Simulation summary

PBEsol run on Al5Mn2Sc [I4/mmm, no. 139] finished: bulk elastic modulus = 114 GPa
r2SCAN run on Ta5W5Mo2 [P4/mmm] finished: bulk elastic modulus = 264 GPa
r2SCAN+rVV10 run on Mg3HgTe4 [I-42m] finished: bulk elastic modulus = 40 GPa
r2SCAN+U run on Al2MnO4 spinel [Fd-3m, no. 227] finished: bulk elastic modulus = 199 GPa [measured: bulk modulus = 200 GPa (single crystal, Brillouin scattering)]
r2SCAN run on GaTb3O6 [Cmc2_1, no. 36] finished: bulk elastic modulus = 154 GPa
r2SCAN run on C15 Ir2Zr finished: bulk elastic modulus = 266 GPa
r2SCAN run on Be2FeTi [Fm-3m, no. 225] finished: bulk elastic modulus = 134 GPa
r2SCAN run on ZnPd5S [P4/mmm, no. 123] finished: bulk elastic modulus = 163 GPa
r2SCAN run on Zr2C [R-3m, no. 166] finished: bulk elastic modulus = 122 GPa
r2SCAN run on Sb2AsSe2 [C2/m, no. 12] finished: bulk elastic modulus = 25 GPa
r2SCAN+rVV10 run on alpha-TiNI [Pmmn] finished: bulk elastic modulus = 48 GPa
r2SCAN run on RbK3Li12Si4O16 [I4/m] finished: bulk elastic modulus = 72 GPa
r2SCAN+U run on Ni2FeSbO6 [R3] finished: bulk elastic modulus = 195 GPa
r2SCAN+U run on ZnWO4 [P2/c] finished: bulk elastic modulus = 162 GPa [measured: bulk modulus = 153 GPa (ultrasonic velocities)]
LDA run on FeAg24Sn7 [Imm2] finished: bulk elastic modulus = 118 GPa
r2SCAN+rVV10 run on ZrSrTe3 [Pnma, no. 62] finished: bulk elastic modulus = 39 GPa